CdCl₄Ni (No. 12), uniaxial [010] strain of +2.4%
functional: LDA (VWN)+U
net moment: 0.33 μB per atom

Li4Mg (C2/m), -3% biaxial strain in the (001) plane
functional: PBEsol
lattice constant a: 13.54 Å
lattice constant b: 4.783 Å
lattice constant c: 3.043 Å
density: 0.892 g/cm³
mean distance to the nearest neighbour: 2.812 Å
shortest distance from Li to its first shell of neighbours: 2.728 Å

HfSi₂Ta (No. 65)
functional: PBE
density: 10.33 g/cm³
mean distance to the nearest neighbour: 2.638 Å
lattice constant a: 3.715 Å
lattice constant b: 4.730 Å
lattice constant c: 7.601 Å
mean distance from the Ta site to its 12 nearest neighbours: 2.876 Å

cesium germanium triiodide (CsGeI₃) (No. 127)
functional: r²SCAN
remark: doubtful: differences from other cells or methods may come from unequal k-meshes, smearings or other settings
calculated smallest direct gap: 0.598 eV
experimental value: CsGeI3 (R3m): band gap = 1.6 eV

bismuth telluride chloride (BiTeCl) (No. 186)
functional: PBE+D3(BJ)
remark: doubtful
mean electronic relative permittivity: 9.489
long-wavelength refractive index (mean over directions): 3.080

CoCu₃ (No. 166), (112̄0)-plane biaxial strain: -1.5%
functional: MACE-MPA-0 (machine-learned potential)
energy relative to the unstrained cell: 4.260 meV/atom
mean in-plane stress, positive in tension: -3.958 GPa

L12 Pd₃Pt (No. 221)
functional: MACE-MPA-0 (machine-learned potential)
bulk modulus: 175 GPa

MgAlCH (P4/mmm), +1.5% uniaxial strain along [110], other dimensions held
functional: SevenNet-0 (machine-learned potential)
remark: doubtful: it relaxed to a cell whose proportions differ from the given one's by over 8%
lowest optical phonon at the zone centre (negative if imaginary): 177.2 cm⁻¹

HfTiO4 (P-4m2), on the lattice of HfZrO4
functional: PBEsol
remark: without LO-TO splitting
top optical phonon: 626 cm⁻¹

V2S3Se, sheet
functional: r²SCAN
net moment: 0.33 μB per atom

Bi₂GeSb₂Te₇ (No. 156)
functional: LDA
energy of formation: -0.14 eV per atom

GeHf2N4 (R3m)
functional: r²SCAN
calculated band gap: 0.73 eV

MoSe₈Sn₂W (No. 44), uniaxial [001] strain of -1.2%
functional: SCAN
density of states within about 0.4 eV of the Fermi level: 0.203 states/eV per atom

Mn₃O₇Pt (No. 11)
functional: r²SCAN
net moment: 0.85 μB per atom

LiNi6In3Sb3 (P-6m2)
functional: SevenNet-0 (machine-learned potential)
lowest optical phonon at the zone centre (negative if imaginary): -72.42 cm⁻¹

BaNaNbO₆Zr (No. 216)
functional: SevenNet-0 (machine-learned potential)
volume: 14.2 Å³ per atom

FeIrO₆Sr₃ (No. 167)
functional: CHGNet 0.3.0 (machine-learned potential)
lowest optical phonon at the zone centre (negative if imaginary): 69.88 cm⁻¹

Al5In3P2As2Sb4 (Cm), +1.6% biaxial strain in the (010) plane, other dimensions held
functional: PBEsol
energy relative to the unstrained cell: 5.874 meV/atom
mean in-plane stress, positive in tension: 2.124 GPa

O₆SnSr₂Ti (No. 87)
functional: PW91
calculated band gap: 3.10 eV

altaite (lead(II) telluride)
functional: GFN1-xTB (tight binding)
shear modulus (Hill average): 49.60 GPa
Young's modulus (Hill average): 127.0 GPa
elastic constant C11: 319.0 GPa
elastic constant C12: -15.06 GPa
elastic constant C44: 14.91 GPa
Poisson's ratio (Hill average): 0.280
experimental value: shear modulus = 21.1 GPa (300 K, from measured sound speeds, ultrasonic pulse-echo), Young's modulus = 56.9 GPa, C11 = 107.95 GPa (single crystal, 303.2 K), C12 = 7.7 GPa (altaite, 298 K), C44 = 13 GPa (302 K, ultrasonic pulse-echo), Poisson's ratio = 0.256 (isotropic average of measured elastic constants)

SnSi3 (P3m1), +3.6% uniaxial strain along [1-100], other dimensions held
functional: PBEsol
calculated band gap: 0.00 eV

C₆Si₅Sn (No. 156)
functional: PBE
bulk modulus: 192 GPa

Al₃InN₄ (No. 12)
functional: PBEsol
mean electron mass: 0.26 electron masses

W2Mo3N5 (P-6m2), +2.4% uniaxial strain along [0001]
functional: PBE
lattice constant a: 2.854 Å
lattice constant c: 14.74 Å
density: 11.58 g/cm³
mean distance to the nearest neighbour: 2.188 Å
shortest distance from N to its first shell of neighbours: 2.164 Å
longest distance from N to its first shell of neighbours: 2.274 Å